| Compound | Space group | System | Method | Remark | Result | expt. |
|---|---|---|---|---|---|---|
| tetragonal NbTiSi | I4/mmm, No. 139 | - | PET-MAD-S 1.6 (machine-learned potential) | - | C44 86.24 GPa; Poisson's ratio ν_H in the Hill approximation 0.271; polycrystalline longitudinal sound velocity 6.809 km/s; transverse elastic wave velocity in the polycrystal 3.814 km/s; Debye temperature (elastic) 504.9 K | - |
| stannite Cu2ZnGeS4 | I-42m | - | DFT (r2SCAN) | without LO-TO splitting | highest phonon wavenumber at q = 0 (without LO–TO splitting) 373 1/cm | - |
| tetragonal platinous sulfide (PtS) | P4₂/m, No. 84 | [110] axis strained uniaxially by -3% | r²SCAN+rVV10 | - | cell volume per atom 17 Å3/atom | unstrained PtS (P42/mmc): volume 18.36 Å³/atom (diffraction) |
| trigonal CaLaPt₂Zn₂ | P3̄m1, No. 164 | - | DFT-PBEsol | - | ΔH_f -0.8 eV atom⁻¹ | - |
| B1 barium monotelluride | - | under 0.5 GPa | DFT-PBEsol | - | length of lattice vector a 6.919 Å; density 5.313 g/cm^3; mean nearest-neighbour (NN) spacing 3.459 Å; d_min(Ba–first shell) 3.459 Å; maximum distance from Ba to its first-shell neighbors 3.459 Å; relative volume variation -1.494 % | BaTe (Fm-3m) at ambient pressure: density 5.13 g/cm³ (298 K); BaTe (cF8, Fm-3m) at ambient pressure: a = 7 Å |
| tetragonal ZrTaW₂Ge₂ | P4mm, No. 99 | - | PET-OMat-S (machine-learned potential) | - | lowest q = 0 optical phonon frequency ν_opt (minus sign if imaginary) 76.43 1/cm | - |
| monoclinic LaAuS₂ | C2/m, No. 12 | - | DFT-PBEsol | - | cell volume per atom 27 Å3/atom | - |
| tetragonal ordered Mg₀.₄Cd₀.₂Zn₀.₄S | I4̄m2, No. 119 | under biaxial strain of +3% in the (001) plane | DFT (r2SCAN) | - | static relative permittivity 8 | - |
| triclinic TlPS₂Se₂ | P1, No. 1 | in the unit cell of InPS₂Se₂ | hybrid DFT (HSE06) | - | computed direct gap E_g,dir 2.104 eV | - |
| orthorhombic tungstyl chloride (WO₂Cl₂) | Cmcm, No. 63 | - | DFT (LDA) | - | lowest q = 0 optical phonon frequency ν_opt (minus sign if imaginary) 28.99 1/cm | - |
| orthorhombic CuSiSO₂ | Pmc2₁, No. 26 | - | PBEsol+D3(BJ) | doubtful: it includes the strain energy of another functional's geometry | ΔH_f -1.3 eV atom⁻¹ | - |
| tetragonal RhAg₃Zn₄ | P4/mmm, No. 123 | - | LAK | - | average DOS within approximately ±0.2 eV of the Fermi level 0.248 states/eV per atom | - |